Computed values

Formula; Symmetry; Method; Remark; Volume [Å³/atom]; experiment
RbKNaSb; F-43m; DFT-r2SCAN; -; 34.5; -
Zr6C5O; C2/m; MACE-MPA-0 (machine-learned potential); -; 13.1; -
tetragonal potassium gadolinium telluride KGdTe4; P4/nbm; DFT-PBEsol; -; 33.2; volume 33.85 Å³/atom (diffraction)
orthorhombic intermetallic V2IrRh5; Amm2; PET-OMAD-S (machine-learned potential); -; 13.2; -
TiSnO4; I41md; DFT-r2SCAN; -; 11.3; -
triclinic SrMg5SeS5; P1; DFT-HSE06; -; 19.6; -
MgZrPdAg; F-43m; EAM (force field); -; 18.8; -
Ru3Ir; P63/mmc; DFT-r2SCAN; -; 13.7; -
GaAl2B2As5; R3m; PET-OMat-S+D3(BJ) (machine-learned potential); -; 19.1; -
cubic intermetallic SrAuBi; F-43m; DFT-r2SCAN; -; 30.3; SrAuBi (P63/mmc): volume 28.80 Å³/atom (diffraction)
tetragonal barium iridium silicide BaIr4Si4; I4/m; DFT-r2SCAN; -; 17.6; -
PtSbSe; P3m1; DFT-PBEsol; -; 21.3; -
tetragonal La2NTe; P4/nmm; DFT-PBEsol; -; 25.6; -
MgIn2P2; P63/mmc; DFT-PBEsol; -; 22.4; -
rhombohedral indium telluride In2Te3; R-3c; SevenNet-l3i5 (machine-learned potential); -; 33.7; In2Te3 (F-43m): volume 35.18 Å³/atom (diffraction)
orthorhombic Mo2S3Se; Pmc2_1; rVV10; -; 19.2; -
Ca2Zn2AsPH2; Cm; DFT-r2SCAN; -; 17.3; -
CrTiSiN; R3m; PET-OMat-S (machine-learned potential); -; 11.7; -
Ti4Au4AlTl3; P-43m; DFT-r2SCAN; -; 20.6; -
Ta3Mo3C4N2; P2; r²SCAN+SOC; -; 10.7; -
orthorhombic Cs2SeTe2; Cmc2_1; MACE-MPA-0 (machine-learned potential); doubtful: it relaxed to a cell whose proportions differ from the given one's by over 8%; 47.7; -
triclinic SnSi3As4S4; P1; r²SCAN+D3(BJ); -; 24.3; -
Fe2CoSn3; Cmmm; DFT-HSE06; doubtful; 19.1; -
LaZn2In; Pmma; SevenNet-l3i5 (machine-learned potential); -; 22.5; -